| Compound | Symmetry | measured | Functional | Result |
|---|---|---|---|---|
| cubic Hf3N4 | I-43d | a = 6.701 Å (powder X-ray diffraction) | RPBE | lattice constant a 6.788 Å |
| orthorhombic K₄Nb₂S₁₁ | Pca2₁ | a = 13.107, b = 7.471, c = 17.966 Å (293 K, diffraction, on the paper's own axes) | PBE0 | lattice constant a 13.411 Å; lattice constant b 7.534 Å; lattice constant c 18.294 Å |
| α-P4S3 | Pnma | a = 10.456, b = 9.548, c = 13.625 Å (diffraction, on the paper's own axes) | r²SCAN | lattice constant a 10.727 Å; lattice constant b 9.840 Å; lattice constant c 14.339 Å |
| cubic F₃KZn | - | a = 4.056 Å (cubic perovskite) | r2SCANh | lattice constant a 4.037 Å |